First-principles data

[HSE06+D3(BJ)] SiC (space group Cmmm), -0.8% biaxial strain in the (001) plane: volume = 14 Å³/atom; vs experiment: unstrained SiC (R3m): volume = 10.33 Å³/atom (diffraction)
[PET-MAD-S 1.6 (machine-learned potential)] Sn6S3Te2Se (space group Cm): shear modulus (Hill average) = 15.65 GPa, Young's modulus (Hill average) = 39.39 GPa, highest zone-centre vibration of the computed cell = 182.9 cm⁻¹, energy of mixing from Sn2STe and Sn2SSe in the Cm structure = 3.949 meV/atom, Poisson's ratio (Hill average) = 0.258, longitudinal speed of sound in a polycrystal = 2.947 km/s
[TM] rock-salt titanium monocarbide, uniaxially strained by +1.5% along [001]: resistivity times mean free path, ρλ (along c) = 22.22 10⁻¹⁶ Ω m², energy relative to the unstrained cell = 3.146 meV/atom, uniaxial stress, positive in tension = 7.136 GPa
[LDA+U] BaNiZnF₆ (space group P312, #149): mean electron effective mass = 0.51 m_e
[DFT-PBEsol] Mg₅Au (space group P4/mmm, #123): density of states within about 0.2 eV of the Fermi level = 0.368 states/eV per atom, Drude plasma energy (mean over directions) = 7.467 eV, Drude plasma energy (in the basal plane) = 7.567 eV, Drude plasma energy (along c) = 7.264 eV, resistivity times mean free path, ρλ (mean over directions) = 10.02 10⁻¹⁶ Ω m², resistivity times mean free path, ρλ (in the basal plane) = 9.704 10⁻¹⁶ Ω m²
[DFT-PBEsol] Mg₂Pb₃S₃Se₂ (space group R3̄m, #166): formation energy = -0.8 eV/atom
[DFT-PBEsol] CuPt-ordered InAlP₂, P = 1 GPa: calculated band gap = 1.2 eV; vs experiment: Al0.5In0.5P (alloy, F-43m): smallest direct gap = 2.69 eV (film, 5 K)
[MACE-MPA-0 (machine-learned potential)] Na₂TlInBr₄ (space group P2/m, #10), uniaxially strained by +3% along [100]: volume = 34 Å³/atom
[DFT-HSE06] PtSeTe (space group P3m1, #156): calculated band gap = 0.0 eV
[rev-vdW-DF2] Nb3Se2Te4 (space group P3m1), at 1 GPa: density of states within about 0.2 eV of the Fermi level = 1.031 states/eV per atom
[DFT-PBEsol] HfPdCuSi₂ (space group I4̄m2, #119) (remark: without LO-TO splitting): highest zone-center phonon frequency = 545 cm-1
[CHGNet 0.3.0 (machine-learned potential)] NiCu₂ (space group P3̄m1, #164), +2.25% strain along [112̄0], no Poisson relaxation: energy relative to the unstrained cell = 4.261 meV/atom, uniaxial stress, positive in tension = 5.050 GPa